Computed values

At the r2SCAN+rVV10 level, CoWCl7 in P42/mmc shows a largest altermagnetic splitting of 0.44 eV, a mean altermagnetic splitting of 0.063 eV and a lead of the best altermagnetic order over the best other of 4.0 meV per magnetic atom.

At the r2SCAN level, trigonal Al$_3$Co$_2$ in P$\bar{3}$m1 shows a density of 4.93 g/cm³, an energy above competing phases of 126 meV/atom, a cohesive energy of 4.40 eV/atom and a states at Fermi level of 0.70 per eV per atom.

At the HSE06+D3 level, monoclinic Cd$_3$I$_{10}$Sr$_2$ in C2/m shows a calculated least direct gap of 2.83 eV, a density of 5.54 g/cm³ and an energy above competing phases of 25 meV/atom.

According to r2SCAN+rVV10, IrSCl3 in Cm has a density of 4.70 g/cm³, an energy above competing phases of 13 meV/atom and a cohesive energy of 3.57 eV/atom.

According to vdW-DF-cx, monoclinic Sm(OH)S·H$_2$O in Pm has a volume of 11 Å³ per atom.

According to r2SCAN, monoclinic Bi$_2$Cl$_{13}$Mn$_2$Tl$_3$ in Cm has a density of 4.53 g/cm³, an energy above competing phases of 66 meV/atom and a cohesive energy of 2.97 eV/atom.

At the r2SCAN level, SbAsO4 in P21/c shows a density of 5.09 g/cm³, an energy above competing phases of 81 meV/atom and a cohesive energy of 4.07 eV/atom.

According to r2SCAN+U+rVV10, Mn4NCl5 in C2/m has a largest atomic moment of 4.26 μB, a magnetisation of 0.00 T and a lead of parallel spins over the best other order of -118 meV per magnetic atom.

At the r2SCAN level, orthorhombic La$_4$O$_4$Se$_3$ in Amm2 shows a density of 6.10 g/cm³, an energy above competing phases of -37 meV/atom and a cohesive energy of 6.28 eV/atom. Measurements on it find a density of 6.1 g/cm³ (single crystal, X-ray diffraction).

At the r2SCAN level, Cs2Bi2Ga2O7 in P-3m1 shows a calculated band gap of 3.8 eV.

At the r2SCAN+U level, K2CoPdF6 in P4/mmm shows a volume of 15 Å³ per atom.

According to r2SCAN, LiUNbO6 in P21/c has a volume of 14 Å³ per atom.

According to r2SCAN, hexagonal Pd$_3$Pt$_3$SiSn$_2$ in P$\bar{6}$2m (non-spin-polarized) has a shear modulus of 50 GPa and a Young's modulus of 136 GPa.

At the r2SCAN+D4 level, rhombohedral F$_4$H$_3$ISi$_2$ in R3m shows a volume of 20 Å³ per atom.

At the r2SCANh level, orthorhombic BeLi$_2$S$_2$ in Fdd2 shows a magnetic moment of 0.0 μB per atom.

At the PBE0 level, RbLu(CO3)2 in P21/m shows a magnetic moment of 0.0 μB per atom.

According to HSE06, tetragonal BiLi$_3$O$_4$ in I4/mmm has a calculated least direct gap of 2.82 eV.

According to PBE, tetragonal Fe$_2$IrMnPt$_2$ in P4/mmm has a largest atomic moment of 3.57 μB, a magnetisation of 0.00 T, a size of the spin polarisation at Fermi level of 0.0 % and a lead of parallel spins over the best other order of -224 meV per magnetic atom.

According to r2SCAN, orthorhombic InK$_3$P$_2$ in Ibam has a volume of 32 Å³ per atom.

According to r2SCAN, BaCo3O6 in P63/m has a volume of 13 Å³ per atom.

At the r2SCAN level, rhombohedral F$_4$Lu$_2$Se in R$\bar{3}$m shows a volume of 14 Å³ per atom.

According to DD-r2SCANH, CaMgSi in Pnma has a calculated band gap of 0.3 eV. In the lab, it shows a band gap of 0.26 eV (photoemission).

According to r2SCAN, tetragonal BaMnO$_4$Pb in I4mm has a largest atomic moment of 2.41 μB, a magnetisation of 0.00 T and a lead of parallel spins over the best other order of -24 meV per magnetic atom.

According to r2SCAN+rVV10, K2ScTe2F in P63/mmc has a density of 3.92 g/cm³ and a cohesive energy of 3.90 eV/atom.

According to r2SCAN+U+rVV10, monoclinic CaCrO$_6$Te in C2 has a density of 4.70 g/cm³ and an energy above competing phases of 19 meV/atom.

According to r2SCAN+rVV10, CsRb2AuGe4 in Pmmn has a formation energy of -0.3 eV per atom.

At the r2SCAN level, CsRbB11C in P4mm shows a magnetic moment of 0.0 μB per atom.

According to PBE, Na4SnTe4 in P-421c has a volume of 35 Å³ per atom. Measurements on Na4SnTe4 (P212121) find a volume of 32.46 Å³/atom (diffraction).

At the HSE06 level, Cs2Ag2BeP2 in C2/m shows a formation energy of -0.3 eV per atom.

At the r2SCAN level, orthorhombic Br$_2$Cl$_2$GaNa in Fmm2 shows a volume of 31 Å³ per atom.

According to HSE06, calcite-type InBO3 in R-3c has a calculated band gap of 4.7 eV. Experiment gives InBO3 (R-3c) a band gap of 5.3 eV (calcite type, powder).

At the an optimally tuned hybrid (PBE-based) level, trigonal CaO$_6$TeZr in P312 shows a tuned share of exact exchange at short range of 26.2 % and a spread of the Wannier function that it's tuned on of 1.50 Å².